## hexagonal boron nitride [No. 187], two-dimensional crystal, 2-layer stack
PBE0 results
calculated band gap: 6.4 eV
observed: BN (P-6m2): optical gap 5.83 eV (film, 1 layer, UV-vis absorption)

## tetragonal ordered Sn₀.₅Ge₀.₅O₂ [No. 109], (110) surface plane, slab thickness = 9.4 Å
HSE06@PBE results
calculated band gap: 3.1 eV

## cubic ordered CsBr₀.₅Cl₀.₅ [No. 225]
WC results
calculated band gap: 4.8 eV

## orthorhombic gallium aluminum phosphide GaAl₂P₃ [No. 44], (010) surface plane, slab thickness = 11.6 Å
DFT (PBEsol) results
calculated band gap: 1.1 eV